* BaSrHfTiO6 (Pmm2), -3% biaxial strain in the (001) plane: PET-MAD-S 1.6 (machine-learned potential) elastic strain energy 26.63 meV/atom, average of the two in-plane principal stresses (tension taken as positive) -10.47 GPa
* rock-salt ZnO (Fm-3m): CHGNet 0.3.0 (machine-learned potential) mean atomic volume 10.2 Å³ per atom; vs lab value: ZnO (P63mc): volume = 11.80 Å³/atom (diffraction)
* ScInNa2F6 (Fm-3m, no. 225): GGA-PBEsol formation energy -2.81 eV/atom
* SnSi4 (R3m, no. 160): GGA-PBEsol mean atomic volume 22.6 Å³ per atom